First-principles data

- LiCrAsBr [P3m1]: PBEsol+U lowest ω_opt(Γ) (< 0 if imaginary) 89.54 1/cm
- Ag₂ZnSiO₄ [P3̄m1]: PBE+D3(BJ) ΔH_f -1.00 eV/atom
- Ba₂LaCu₃O₇ [Pmmm], (001) in-plane biaxial strain of -2%: DFT-PBEsol atomic volume 13.2 A^3/atom
- Sr₃O₂Se [P3̄m1]: GW (G₀W₀@LDA) calculated band gap 2.86 eV
- BaAl₂HfO₆ [R3]: DFT-PBE atomic volume 11.6 A^3/atom
- LaIr₃Ge₂ [P6/mmm], uniaxial strain ε = -1.5% along [11̄00]: DFT (r2SCAN) lowest ω_opt(Γ) (< 0 if imaginary) 49.45 1/cm
- HfSn₃Se₈ [Pm3̄m]: DFT-PBEsol atomic volume 24.9 A^3/atom
- Bi₂CS [Cm]: SevenNet-l3i5 (machine-learned potential) (remark: doubtful: this method may have relaxed the cell to another structure than the given one) shear modulus (VRH average) 44.90 GPa, isotropic Young's modulus in the Voigt–Reuss–Hill (VRH) scheme 119.7 GPa, Hill-averaged Poisson ratio 0.333, longitudinal wave speed c_L in a polycrystal 4.453 km/s, aggregate shear-wave velocity V_S 2.228 km/s, θ_D from elastic constants 268.8 K
- Li₂CdSiO₄ [C2/m], (001) in-plane biaxial strain of +1.2%: DFT-PBEsol lattice parameter along the a axis 9.789 Å, b lattice parameter 2.861 Å, lattice constant c 5.646 Å, density ρ 4.610 g/cc, average nearest-neighbour interatomic distance 1.908 Å, min. Si–1NN distance 1.760 Å
- Ga₇As₆Sb [I4̄m2], (001) in-plane biaxial strain of +0.8%: DFT-PBEsol lattice parameter along the a axis 4.089 Å, lattice constant c 39.66 Å, density ρ 5.305 g/cc, average nearest-neighbour interatomic distance 2.479 Å, min. Sb–1NN distance 2.595 Å, distance from Sb to its farthest first-shell neighbor 2.595 Å
- ordered Cd₀.₇₅Hg₀.₂₅S [P3m1], uniaxial strain ε = +1% along [112̄0]: DFT-PBEsol CBM effective mass 0.07 mₑ
- HfTaC2 [P4/mmm]: DFT-PBEsol C13 113.9 GPa, C33 692.2 GPa, C44 192.2 GPa, Hill-averaged Poisson ratio 0.203, longitudinal wave speed c_L in a polycrystal 6.574 km/s, aggregate shear-wave velocity V_S 4.013 km/s
- TlPbI₃ [Pm3̄m]: DFT-PBE calculated band gap 1.43 eV [expt.: TlPbI3 (Cmcm): optical gap 2.17 eV (at an unstated temperature, by optical absorption, on a single crystal)]
- KLi₆BiO₆ [R3̄m], uniaxial strain ε = +1.5% along [11̄00]: PBE+D4 CBM effective mass 0.49 mₑ
- Cd₂SeSO₈ [Amm2]: MACE-MPA-0 (machine-learned potential) lowest ω_opt(Γ) (< 0 if imaginary) 52.68 1/cm
- WMoS2Te2, sheet, +1% biaxial strain in its plane: DFT-PBE (remark: doubtful) valence band maximum below the vacuum level 5.06 eV